{"formula": "(110)-oriented Y5RhAu4 surface", "sg": "P4/mmm, No. 123", "case": "slab thickness = 7.5 Å", "xc": "PBEsol", "calculated electronic band gap [eV]": 0.00}
{"formula": "(001)-oriented CoNi5 surface", "sg": "P2/m, No. 10", "case": "slab thickness = 12.0 Å", "xc": "PBEsol+DMFT", "calculated electronic band gap [eV]": 0.00}
{"formula": "(11-20)-oriented BaLaZn2Si2 surface", "sg": "P-3m1, No. 164", "case": "slab thickness = 4.2 Å", "xc": "HSE06", "calculated electronic band gap [eV]": 0.00}
{"formula": "(010)-oriented PbCd2ZnSe4 surface", "sg": "Cm, No. 8", "case": "slab thickness = 8.5 Å", "xc": "HSEsol", "calculated electronic band gap [eV]": 2.09}
{"formula": "Ba2MgAu", "case": "(110) film, with a thickness of about 8 Å, orientation given in the ordered crystal's own axes", "xc": "HSE06", "calculated electronic band gap [eV]": 0.00}
{"formula": "SnHgMg2S3Te", "sg": "Imm2, No. 44", "xc": "PBEsol", "calculated electronic band gap [eV]": 0.00}
{"formula": "Hf2AsP", "sg": "R-3m, No. 166", "xc": "HSE06", "calculated electronic band gap [eV]": 0.00}
{"formula": "CaPb2SnTe2S2", "sg": "P2/m", "xc": "r²SCAN0", "remark": "doubtful: the cell's symmetry or starting geometry may have kept it from a lower structure", "calculated electronic band gap [eV]": 1.18}
{"formula": "HgZnSSe", "sg": "P2221, No. 17", "xc": "r²SCAN", "calculated electronic band gap [eV]": 0.59}
{"formula": "Ni5O8", "sg": "C2/m", "case": "(100) surface, 13.5 Å film", "xc": "r²SCAN+rVV10", "remark": "not the ground state", "calculated electronic band gap [eV]": 0.48}
{"formula": "(11-20)-oriented InBiSe2 surface", "sg": "R3m, No. 160", "case": "slab thickness = 8.4 Å", "xc": "HSEsol", "calculated electronic band gap [eV]": 1.69}
{"formula": "Pt2AuZn6", "sg": "C2/m, No. 12", "xc": "HSE06", "calculated electronic band gap [eV]": 0.00}
{"formula": "(001)-oriented HfCoGe surface", "sg": "Pnma, No. 62", "case": "slab thickness = 3.6 Å", "xc": "r²SCAN", "calculated electronic band gap [eV]": 0.00}
{"formula": "(001)-oriented PdSbF6 surface", "sg": "Fm-3m, No. 225", "case": "slab thickness = 12.5 Å", "xc": "r²SCAN+SOC", "calculated electronic band gap [eV]": 0.00}
{"formula": "Cu2GeSTe2", "sg": "Imm2", "xc": "vdW-DF3-opt1", "calculated electronic band gap [eV]": 0.00}
{"formula": "Sr5MgIn4", "sg": "P4/mmm", "xc": "HSE06", "calculated electronic band gap [eV]": 0.00}
{"formula": "Ca6S5", "sg": "C2/m", "case": "(010) surface, 17.9 Å film", "xc": "HSE06", "calculated electronic band gap [eV]": 1.03}
{"formula": "(11-20)-oriented NiBiTe surface", "sg": "P3m1, No. 156", "case": "slab thickness = 4.0 Å", "xc": "HSE06", "calculated electronic band gap [eV]": 0.00}
{"formula": "BaCuSeF", "sg": "P4/nmm", "case": "(100) surface, 4.2 Å film", "xc": "HSE06", "calculated electronic band gap [eV]": 2.00, "observed": "BaCuSeF (P4/nmm): band gap = 3.0 eV (298 K, bulk sample, undoped)"}
{"formula": "Rb2ReI6", "sg": "Fm-3m, No. 225", "xc": "r²SCAN+SOC", "remark": "not the ground state", "calculated electronic band gap [eV]": 1.07}
{"formula": "Al5NAs4", "sg": "Cm", "xc": "PBEsol", "calculated electronic band gap [eV]": 0.51}
{"formula": "(110)-oriented BaPt2Sb2 surface", "sg": "C2/m, No. 12", "case": "slab thickness = 14.3 Å", "xc": "HSE06", "calculated electronic band gap [eV]": 0.00, "observed": "bulk BaPt2Sb2 (monoclinic variant of CaBe2Ge2 type, C2/m): band gap = 0 eV (a metal, no gap)"}
{"formula": "ZrTi2In5", "sg": "I4/mmm, No. 139", "xc": "HSEsol", "calculated electronic band gap [eV]": 0.00}
{"formula": "Sn2TeSe6", "sg": "C2/m", "xc": "rVV10", "calculated electronic band gap [eV]": 0.00}
{"formula": "(11-20)-oriented InGa2B2Sb5 surface", "sg": "R3m, No. 160", "case": "slab thickness = 4.1 Å", "xc": "LDA", "calculated electronic band gap [eV]": 1.13}
{"formula": "(110)-oriented InGaSb2 surface", "sg": "Pmc21, No. 26", "case": "slab thickness = 11.6 Å", "xc": "HSE06", "calculated electronic band gap [eV]": 1.10, "observed": "bulk Ga0.5In0.5Sb (alloy, F-43m): band gap = 0.34 eV"}
{"formula": "(100)-oriented UCu2Si2 surface", "sg": "I4/mmm, No. 139", "case": "slab thickness = 3.9 Å", "xc": "HSE06", "calculated electronic band gap [eV]": 0.00, "observed": "bulk UCu2Si2 (I4/mmm): band gap = 0 eV (a metal, no gap)"}
{"formula": "(11-20)-oriented CoPt2Ni surface", "sg": "R-3m, No. 166", "case": "slab thickness = 5.3 Å", "xc": "HISS", "calculated electronic band gap [eV]": 0.00}
{"formula": "(11-20)-oriented RbLi2SbBr6 surface", "sg": "R-3, No. 148", "case": "slab thickness = 10.3 Å", "xc": "HSE06", "calculated electronic band gap [eV]": 3.47}
{"formula": "In2AlAs3", "sg": "P63mc", "xc": "LDA", "remark": "doubtful: the gap is so narrow that the bands may be crossed or inverted", "calculated electronic band gap [eV]": 0.03}
{"formula": "(100)-oriented SmCoSb2 surface", "sg": "P4/nmm, No. 129", "case": "slab thickness = 8.6 Å", "xc": "PBEsol+DMFT", "remark": "4f levels left out", "calculated electronic band gap [eV]": 0.00}
{"formula": "CuGa2PSeS", "sg": "C2221, No. 20", "xc": "DD-RSH-CAM", "calculated electronic band gap [eV]": 1.79}